Calculated properties

- calcite-type cobalt carbonate: B3LYP calculated direct gap Eg,dir 4.598 eV, maximum site-projected spin moment 2.632 μ_B
- Ba2PTaS6 (space group R-3, #148): PET-OMat-S (machine-learned potential) lowest zone-centre optic mode frequency (negative when imaginary) -256.9 1/cm
- HfSiC2 (space group P63mc): PBEsol average electron effective mass 0.31 m0
- BeFe5O8 (space group F-43m): PBE+U maximum site-projected spin moment 4.170 μ_B
- magnesium titanate (space group P4mm, #99), at a pressure of 10 GPa: SCAN volume 11 A^3/atom [lab value: MgTiO3 (R-3) at ambient pressure: volume 10.25 Å³/atom (diffraction)]
- ordered Zr0.2Ti0.8N (space group Immm, #71), +2% biaxial strain parallel to (001): GFN1-xTB (tight binding) strain energy 10.89 meV per atom, average in-plane stress (tensile positive) 8.128 GPa
- VSi5C6 (space group P3m1, #156), FM spin arrangement: PBE (remark: doubtful: it includes the strain energy of another functional's geometry) formation energy from the elements -0.2 eV/atom
- filled skutterudite SrFe4Sb12: PBE total magnetic moment per atom 0.1 μB/atom
- Ba2ZrTiO6 (space group Fm-3m): PBEsol volume 14 A^3/atom
- hafnium carbide (space group P63mc, #186), (0001) in-plane biaxial strain of -1.5%, no out-of-plane cell relaxation: revPBE calculated direct gap Eg,dir 0.870 eV
- NiAg (space group R-3m, #166): SevenNet-l3i5 (machine-learned potential) formation energy from the elements 0.3 eV/atom
- Fe2Co3Pt (space group Cmmm): SCAN total magnetic moment per atom 2.0 μB/atom
- indium antimonide, +1.5% biaxial strain parallel to (001): PET-OMat-S (machine-learned potential) (remark: without LO-TO splitting) top zone-centre optical mode 158 1/cm [lab value: unstrained InSb (zinc blende, F-43m): highest zone-centre phonon 180 cm⁻¹ (Raman spectroscopy)]
- TiVO4 (space group I-4m2, #119): PBEsol volume 11 A^3/atom
- ZrNbCN (space group P4mm, #99), +3% uniaxial deformation along [001]: PBE mean ε_trans -0.493 %
- LaY2AlO6 (space group P3m1, #156): PBEsol formation energy from the elements -3.2 eV/atom
- ordered Sc0.6Al0.4N (space group R-3m, #166), under uniaxial strain of +1.5% in the [11-20] direction, other dimensions fixed: PBE average distance from each atom to its closest neighbor 2.153 Å, d_min(N–first shell) 2.105 Å, longest N–X distance (X = first-shell neighbor) 2.235 Å
- LaIr3Ge2 (space group P6/mmm), +3% uniaxial strain along [1-100], other dimensions held: r2SCAN lowest zone-centre optic mode frequency (negative when imaginary) 44.03 1/cm
- Cs4SeS4 (space group P-43m): PBEsol lattice parameter along the a axis 6.916 Å, ρ 3.708 g/cc, average distance from each atom to its closest neighbor 2.871 Å, d_min(Cs–first shell) 3.452 Å, longest Cs–X distance (X = first-shell neighbor) 3.636 Å
- ordered Zr0.5Ti0.5Ge (space group Amm2, #38), +1% biaxial strain parallel to (001): LDA longest Zr–X distance (X = first-shell neighbor) 3.168 Å, strain along the (001) plane normal -1.296 %
- InAl2Sb3 (space group P3m1), at 3 GPa: PBEsol volume 29 A^3/atom
- ordered Ta0.25Nb0.75Co2 (space group R3m, #160), -1% biaxial strain parallel to (0001): PET-OMat-S (machine-learned potential) strain energy 3.535 meV per atom, average in-plane stress (tensile positive) -4.526 GPa
- LiC (space group P-6m2, #187): MACE-MPA-0 (machine-learned potential) (remark: doubtful: it relaxed to a cell whose proportions differ from the given one's by over 8%) structural energy difference relative to the Immm form 1619 meV per atom
- sudburyite (PdSb) (space group P63/mmc): PBEsol average DOS within approximately ±0.2 eV of the Fermi level 0.461 states/eV per atom, mean magnitude of the group velocity on the Fermi surface 7.578 10⁵ m/s, m.p. 1018 K [lab value: melting point 1078 K]